Computed values

## CaFe<sub>4</sub>Sb<sub>12</sub> skutterudite
vdW-DF-cx results
net magnetic moment: 0.11 μB/atom

## beryllonite (BeNaO<sub>4</sub>P) (P2<sub>1</sub>/c, monoclinic)
DFT-LDA results
static dielectric constant: 6.5

## Ba<sub>2</sub>InTe<sub>5</sub>Y (Cmc2<sub>1</sub>, orthorhombic)
r2SCAN, corrected for spin-orbit coupling results
calculated least direct gap: 0.88 eV
expt.: band gap = 1.36 eV (powder, diffuse reflectance)

## wurtzite-stannite CdCu<sub>2</sub>S<sub>4</sub>Si
r2SCAN0 results
calculated least direct gap: 3.33 eV
expt.: band gap = 2.45 eV (orthorhombic)